Calculated properties

| crystal | symmetry | system | functional | remark | result | observed |
|---|---|---|---|---|---|---|
| MgCePd2P2 | P-3m1, no. 164 | - | PET-OMat-S (machine-learned potential) | - | second-order elastic constant C44 33.33 GPa; isotropic Poisson ratio (VRH) 0.318; isotropic aggregate VP 4.630 km s⁻¹; vt (polycrystal) 2.392 km s⁻¹; Debye temperature (elastic) 305.6 K | - |
| TaV2 | Cmmm, no. 65 | ε_[100] = +0.8%, uniaxial | r2SCAN | - | average volume per atom 15.0 Å³/atom | unstrained TaV2 (Fd-3m): volume 15.29 Å³/atom (diffraction) |
| hexagonal lithium peroxide | P6_3/mmc, no. 194 | ε_[1-100] = -1.5%, uniaxial | TASK | - | onset energy of strong light absorption (abs. coeff. 10/μm) 5.805 eV; reflectance at 589 nm 5.390 %; optical constant n at 589 nm 1.605; imaginary part of the refractive index at 589 nm 0.000; optical constant n at 193 nm 1.849; imaginary part of the refractive index at 193 nm 0.577 | - |
| Cs4SrCaMg2Bi4 | C2, no. 5 | - | HSE06 | doubtful: it includes the strain energy of another functional's geometry | E − E(I-42m ordering) -9.103 meV atom⁻¹ | - |
| CaLa2ZrO6 | R3, no. 146 | - | MACE-MPA-0+D3(BJ) (machine-learned potential) | without LO-TO splitting | highest Γ-point phonon frequency 624 cm⁻¹ | - |
| PbSO3 | P21/m | - | PBEsol | - | reciprocal of the direction-averaged inverse hole effective mass 2.897 m0 | - |
| NaFeF3 | Cmcm | +2% uniaxial strain along [010] | LDA | - | magnetic moment per atom 0.80 μB per atom | - |
| WPt7 | Fm-3m, no. 225 | - | PBEsol | - | average volume per atom 15.1 Å³/atom | - |